At the r²SCAN level, rhombohedral Zn3CdSiO6 (space group R3m) shows a cell volume per atom of 11 Å^3/atom.
According to HSE, Ca3SiO (space group Pnma) has a lattice parameter a of 6.654 Å, a lattice parameter b of 9.419 Å, a c of 6.674 Å, a crystal density of 2.609 g/cc, a ⟨d_NN⟩ of 2.513 Å and a shortest O nearest-neighbour distance of 2.365 Å. Experimentally, it has a = 6.666, b = 9.426, c = 6.676 Å (diffraction, on the paper's own axes).
At the r²SCAN level, hexagonal CuBi3SiSe7 (space group P6_3) shows a theoretical E_g^dir of 1.426 eV.
At the r²SCAN level, trigonal Ni2Ru5Ge4 (space group P3m1) shows a ΔH_f of -0.1 eV per atom.
At the r²SCAN level, rhombohedral Ag3Mg4Ge (space group R-3m) shows a lattice parameter a of 4.664 Å, a c of 23.13 Å, a crystal density of 5.640 g/cc and a ⟨d_NN⟩ of 2.830 Å.
According to r²SCAN, Ti6CuP2 (space group P-62m) has a ΔH_f of -0.8 eV per atom.
At the HSE level, Li2NaTaSe2S2 (space group Fmm2) shows a ΔH_f of -1.2 eV per atom.
According to OFR2, cubic PbBa3O5 (space group P-43m) has an effective mass of electrons of 0.44 m₀.
At the DFT-LDA level, monoclinic Ga2STe2 (space group C2/m) (remark: doubtful: it includes the strain energy of another functional's geometry) shows a ΔH_f of -0.4 eV per atom.
At the HISS level, monoclinic CoGe2 (space group C2/m) (+2% equibiaxial strain in (001)) shows an electronic DOS in a window of about ±0.2 eV centered on the Fermi energy of 0.337 states/eV per atom.
According to r2SCAN+D3(BJ), hexagonal MoClI3 (space group P6_3mc) has a harmonic average of the effective mass of holes over crystal directions of 2.500 m₀ and a max. atomic spin moment m_s of 1.591 Bohr magnetons.
According to MACE-MPA-0 (machine-learned potential), rhombohedral CuLuO2 (space group R-3m) has a polycrystalline shear modulus in the Voigt-Reuss-Hill approximation of 42.58 GPa, a polycrystalline Young's modulus (Hill) of 115.2 GPa, an elastic stiffness constant C11 of 198.0 GPa, an elastic stiffness constant C12 of 71.84 GPa, an elastic stiffness constant C13 of 92.80 GPa and an elastic stiffness constant C33 of 280.9 GPa.